Gd3CuO6 (space group P-1) was studied in SevenNet-0+D3(BJ) (machine-learned potential), where its shear modulus (Hill average) equals 38.02 GPa, its Young's modulus (Hill average) equals 99.56 GPa, its Poisson's ratio (Hill average) equals 0.309, its longitudinal speed of sound in a polycrystal equals 4.154 km/s, its transverse speed of sound in a polycrystal equals 2.183 km/s and its elastic Debye temperature equals 308.0 K.

Within r²SCAN, a neutral cadmium-site vacancy (V$_{Cd}$) (site 1 of 4) in Cd$_8$STe$_7$ (space group Amm2, orthorhombic) (32-site supercell) is found to have a mean outward shift of the defect site's first shell of neighbours of -0.147 Å and a largest shift of a host atom of 0.278 Å.

the (001) NbNiSi surface (space group Pnma, orthorhombic) (7.0 Å thick layer) was studied in GGA-PBEsol, where its work function equals 4.24 eV.

Within DFT-LDA, an arsenic-for-nitrogen substitution (As$_{N}$) in N$_2$ScZr (space group R-3m, rhombohedral) (sublattice concentration 1/14) (remark: doubtful: it includes the strain energy of another functional's geometry) is found to have a substitution energy of 5.09 eV.

Within GGA-PBEsol, the (110) RhW surface (space group P4/mmm, tetragonal) (11.6 Å thick layer) is found to have a surface energy of 3.43 J/m2.

A neutral interstitial hydrogen atom (H$_{i}$) in S$_2$Sc$_3$Si (space group Immm, orthorhombic) (30-site supercell) was studied in WC, where its density of states within about 0.4 eV of the Fermi level equals 0.343 states/eV per atom.

Within r²SCAN, Al$_8$CoCu$_5$Ni$_2$ (space group Amm2, orthorhombic) is found to have a density of states within about 0.4 eV of the Fermi level of 0.239 states/eV per atom and an energy of mixing from NiCu3Al4 and NiCo3Al4 in the Cmmm structure of -14.64 meV/atom.

Neutral antisite Nb on the Ti sublattice (Nb_Ti) in trigonal TiNbWN3 (space group P3m1, No. 156) (24-atom cell) was studied in GGA-PBEsol, where its density of states within about 0.4 eV of the Fermi level equals 0.211 states/eV per atom.

Within GGA-PBEsol, the (100) Ga$_2$HfNb$_2$ surface (space group P4/mbm, tetragonal) (10.5 Å thick layer) is found to have a calculated band gap of 0.00 eV.

A magnesium-for-aluminum substitution (Mg$_{Al}$) in AlCTi$_3$ (space group Pm-3m, cubic) (sublattice concentration 1/8) was studied in r²SCAN, where its substitution energy equals 1.18 eV.

Within HSE, the (100) In$_5$La$_6$Zn surface (space group Cmmm, orthorhombic) (8.2 Å thick layer) is found to have a calculated band gap of 0.00 eV.

Within EV93, a neutral aluminum-site vacancy (V$_{Al}$) (next to 1 N) in Al$_3$AsN$_2$ (space group P6$_3$mc, hexagonal) (48-site supercell) is found to have a density of states within about 0.4 eV of the Fermi level of 0.073 states/eV per atom.

the (100) Ge$_2$HfTa$_2$Ti surface (space group I4mm, tetragonal) (7.6 Å thick layer) was studied in r²SCAN, where its density of states within about 0.2 eV of the Fermi level equals 0.989 states/eV per atom.

Te substituting for Mg in MgC2 (space group P42/mnm) (6.25% Te) was studied in HSEsol, where its calculated widest gap near the Fermi level equals 1.666 eV and its calculated gap between filled and empty levels equals 1.666 eV.

C$_3$MoTi$_2$W (space group P1, triclinic) was studied in BEEF-vdW, where its density of states within about 0.4 eV of the Fermi level equals 0.370 states/eV per atom.

Co$_2$FeGe (space group Fm-3m, cubic) was studied in GGA-PBEsol, where its net magnetic moment equals 1.33 μB/atom. Measurements on Co2FeGe (Fm-3m) find a saturation moment per atom of 1.425 μB (full-Heusler).

An arsenic-for-phosphorus substitution (As$_{P}$) (site 5 of 8) in GaIn$_7$P$_8$ (space group Cm, monoclinic) (sublattice concentration 1/16) was studied in GGA-PBEsol, where its substitution energy equals 0.07 eV.

AsHfPZr (space group P-6m2, hexagonal) was studied in PET-OMat-S (machine-learned potential), where its elastic constant C44 equals 120.2 GPa, its Poisson's ratio (Hill average) equals 0.250, its longitudinal speed of sound in a polycrystal equals 5.429 km/s, its transverse speed of sound in a polycrystal equals 3.133 km/s and its elastic Debye temperature equals 386.7 K.

Within r²SCAN, a copper-for-germanium substitution (Cu$_{Ge}$) in GeO$_5$Y$_2$ (space group C2/c, monoclinic) (sublattice concentration 1/4) is found to have a calculated widest gap near the Fermi level of 3.404 eV and a calculated gap between filled and empty levels of 0.874 eV.

Within r2SCAN+D4, a 2D sheet of Sb$_2$Te$_3$ (space group P-3m1, trigonal) (number of layers: 3) is found to have a calculated smallest direct gap of 0.588 eV.

AsNaPb$_2$RbSb (space group Cm, monoclinic) was studied in GGA-PBEsol, where its bulk modulus equals 22 GPa.

A neutral zinc-site vacancy (V$_{Zn}$) in FePdRhZn (space group F-43m, cubic) (supercell size: 32 atoms, reference: pure elements) was studied in PET-OMat-S (machine-learned potential), where its formation energy equals 1.94 eV.

Within r²SCAN, the (10-10) AgTe$_6$Ti$_3$ surface (space group R-3, rhombohedral) (7.6 Å thick layer) is found to have a work function of 4.85 eV.

Within EV93, a thin film exposing the (100) face of PScSr (~10 Å thick, indexed on the ordered crystal's axes, outermost Sc replaced by Y) is found to have a work function of 2.68 eV.